Calculated properties

## Ti3Rh (space group #223)
r²SCAN results
volume: 15.7 Å³ per atom

## VNbC (space group R3m)
SCAN results
volume: 12.7 Å³ per atom

## BeMgCd2Te4 (space group #8)
r²SCAN results
mean electronic relative permittivity: 6.673
long-wavelength refractive index (mean over directions): 2.583

## Ba2Sr2P2O (space group #139)
vdW-DF2 results
volume: 30.5 Å³ per atom

## brownmillerite barium indate
r²SCAN results
lattice constant a: 16.71 Å
lattice constant b: 6.135 Å
lattice constant c: 5.983 Å
density: 6.329 g/cm³
mean distance to the nearest neighbour: 2.215 Å
shortest distance from In to its first shell of neighbours: 2.042 Å
experiment: a = 16.754, b = 6.105, c = 5.973 Å (diffraction, on the paper's own axes)

## BeHgCd2S4 (space group R3m), on the lattice of BeHgZn2S4
r²SCAN results
mean distance to the nearest neighbour: 2.257 Å
mean distance from the Cd site to its 4 nearest neighbours: 2.397 Å

## Hf3GeO8 (space group #121)
SCAN0 results
theoretical band gap: 7.34 eV

## TiRuPdGa (space group #119)
HSE06 results
energy of formation: -0.82 eV per atom

## CsRbAgSb (space group Ama2), -1.5% biaxial strain in the (001) plane
evGW@r2SCAN results
theoretical band gap: 2.36 eV

## HfTi2AlC4 (space group Pmmm)
PBEsol+DMFT results
largest lasting moment of a d shell in the paramagnet: 0.037 μB
largest instantaneous moment of a d shell: 1.470 μB
mass enhancement of the quasiparticles: 1.016

## AlGa2PAs2 (space group #119), +3% axial strain along [100] at fixed cross-section
SevenNet-l3i5 (machine-learned potential) results
energy relative to the unstrained cell: 7.347 meV/atom
uniaxial stress, positive in tension: 3.431 GPa

## AlBAsSb (space group #25), +4.5% axial strain along [001] at fixed cross-section
r²SCAN results
mean distance to the nearest neighbour: 2.330 Å
shortest distance from B to its first shell of neighbours: 2.251 Å
longest distance from B to its first shell of neighbours: 2.343 Å

## Cs2ZnSi (space group Cmcm)
r²SCAN results
energy of formation: -0.09 eV per atom

## Si3Ge2Sn (space group #44)
r²SCAN results
theoretical band gap: 0.48 eV

## Li2BaSbP (space group #107), at the lattice parameters of Li2BaAsP
SOGGA results
density of states within about 0.2 eV of the Fermi level: 0.127 states/eV per atom

## Ca8SnGeP2 (space group I4/mmm), at 2 GPa
r²SCAN results
volume: 28.3 Å³ per atom